According to r2SCAN, Pt7Ag5B2 (P31m, no. 157) has a K_0 of 181 GPa.
At the r²SCAN+rVV10 level, BaSc2Te4 (Pnma) shows a K_0 of 48 GPa.
At the r2SCAN level, MgCdBe2S4 (P222_1, no. 17) shows a K_0 of 76 GPa.
At the r2SCAN level, Mg4PtF12 (P2_12_12, no. 18) shows a K_0 of 61 GPa.
According to r²SCAN+U+rVV10, CuV2O6 (copper metavanadate) (Pbam, no. 55) has a K_0 of 50 GPa.
According to r²SCAN+rVV10, Li2Rh3Sn (P-3m1, no. 164) has a K_0 of 137 GPa.
According to r2SCAN, Lu3Zr13C14 (Pm-3m, no. 221) has a K_0 of 192 GPa.
According to r2SCAN, MgNiIr4Zn2 (Pmn2_1, no. 31) has a K_0 of 229 GPa.
At the r2SCAN level, RbSc2Hf4TiN8 (R-3m, no. 166) shows a K_0 of 194 GPa.
According to r2SCAN, Zr12Si8SeS3 (P2_1/m, no. 11) has a K_0 of 135 GPa.
At the r²SCAN+U level, La7BiNi8O16(O2)8 (P1) shows a K_0 of 102 GPa.
According to r2SCAN, LiCu5Mg3Zn4Al4Se16 (P1, no. 1) has a K_0 of 60 GPa.
According to r2SCAN, Ti3W2N6 (Cmmm, no. 65) has a K_0 of 306 GPa.
According to r²SCAN+rVV10, BeIn2S4 (Pc, no. 7) has a K_0 of 44 GPa.
At the r2SCAN level, Ti11B10 (Cmmm) shows a K_0 of 202 GPa.
At the r2SCAN level, Zr3GaO (Cmcm) shows a K_0 of 153 GPa.
At the r²SCAN+U level, ZnFeCr4O8 (F222, no. 22) shows a K_0 of 196 GPa.
At the r2SCAN level, CaCu5-type SrCu5 (P6/mmm, no. 191) shows a K_0 of 93 GPa.
At the r²SCAN+U level, Mn3V2O8 (P4332) shows a K_0 of 107 GPa. Experimentally, Mn3V2O8 (Cmce) has a bulk modulus of 116 GPa (high-pressure XRD to 12 GPa).
According to r²SCAN+rVV10, Be2GeTe4 (I-4, no. 82) has a K_0 of 45 GPa.
At the r²SCAN+U level, Al3WMo4O20 (P-1, no. 2) shows a K_0 of 40 GPa.
According to r2SCAN, NaTh2(AsO4)3 (Cc) has a K_0 of 70 GPa.
At the r2SCAN level, Cu3AuO4 (P2/m) shows a K_0 of 160 GPa.
At the r2SCAN level, Sc2Hf2N (P4/mmm, no. 123) shows a K_0 of 118 GPa.
At the r²SCAN+U level, Ni16VSi7O32 (P-43m, no. 215) shows a K_0 of 221 GPa.
According to r2SCAN, Ti21N23 (P4/mmm, no. 123) has a K_0 of 269 GPa.
According to r2SCAN, Zr6Zn7Al13 (Cmmm, no. 65) has a K_0 of 108 GPa.
At the r2SCAN level, Tl3Ru4O14 (C2) shows a K_0 of 145 GPa.
According to r2SCAN, Rb2Cr4O13 (P2_1/c, no. 14) has a K_0 of 15 GPa.
According to r²SCAN+rVV10, Y2MgTe4 (R-3m, no. 166) has a K_0 of 30 GPa.
At the r²SCAN+rVV10 level, beta-gallium(II) sulfide (P6_3/mmc, no. 194) shows a K_0 of 36 GPa. Experiment gives it a bulk modulus of 37 GPa.
According to r²SCAN+U+rVV10, Co8AlTi3TcSi16O51 (P1, no. 1) has a K_0 of 61 GPa.